LDA run on Ni5LiP in P4/mmm, +1.5% uniaxial strain along [110] finished: DOS near E_F (about ±0.2 eV) = 1.155 states/eV per atom, largest local magnetic moment (spin contribution) = 0.000 μ_B
r2SCAN run on Ni8Zr in I4/mmm, tetragonal, using the ZrIr8 cell parameters finished: net magnetic moment μ = 0.5 Bohr magnetons per atom
r2SCAN run on Y4CdAuZn2 in Pmm2, +1.5% biaxial strain in the (100) plane finished: largest Au–ligand distance in the first coordination shell = 3.146 Å, out-of-plane strain ε_⊥ for the (100) orientation = -1.561 %
rev-vdW-DF2 run on BiGaC in R-3m, rhombohedral finished: volume per atom = 18 Å^3/atom
HSE06 run on Fe2IrB3 in R32 finished: frequency of the lowest Γ-point optical mode (negative values denote imaginary frequencies) = 252.2 cm⁻¹
PET-OMat-S (machine-learned potential) run on GaAlFe6Si4 in P6/mmm, hexagonal finished: VRH shear modulus G = 100.3 GPa, Hill-averaged Young's modulus = 252.1 GPa, elastic stiffness c11 = 347.7 GPa, elastic stiffness c12 = 132.8 GPa, elastic stiffness c13 = 69.45 GPa, elastic stiffness c33 = 325.6 GPa
r2SCAN run on TiPd in P4/nmm finished: volume per atom = 16 Å^3/atom [experimental value: TiPd (Pm-3m): volume 16.08 Å³/atom (diffraction)]
HISS run on NpO2F2 in R-3m finished: calculated band gap = 5.4 eV
WC run on Sn2NiCu4Ag in Pm, monoclinic, under biaxial strain of +2% in the (010) plane, other dimensions fixed finished: DOS near E_F (about ±0.2 eV) = 0.406 states/eV per atom, elastic strain energy = 9.491 meV/atom, mean in-plane stress σ_∥ (positive = tensile) = 4.850 GPa
PET-OMat-S (machine-learned potential) run on NiCo3Ir in Imm2, orthorhombic finished: VRH shear modulus G = 103.4 GPa, Hill-averaged Young's modulus = 253.8 GPa, Poisson's ratio ν_H in the Hill approximation = 0.227, longitudinal sound velocity v_l (polycrystalline) = 4.900 km s⁻¹, S-wave velocity of the polycrystalline material = 2.912 km s⁻¹, elastic Debye temperature θ_D = 423.5 K
r2SCAN run on Pd4NdCa3 in P4/mmm, tetragonal finished: formation energy = -0.7 eV per atom
PBEsol run on La3In2Ga in P-3m1 finished: elastic stiffness c33 = 111.7 GPa, elastic stiffness c44 = 20.54 GPa, Poisson's ratio ν_H in the Hill approximation = 0.317, longitudinal sound velocity v_l (polycrystalline) = 3.505 km s⁻¹, S-wave velocity of the polycrystalline material = 1.813 km s⁻¹, elastic Debye temperature θ_D = 198.4 K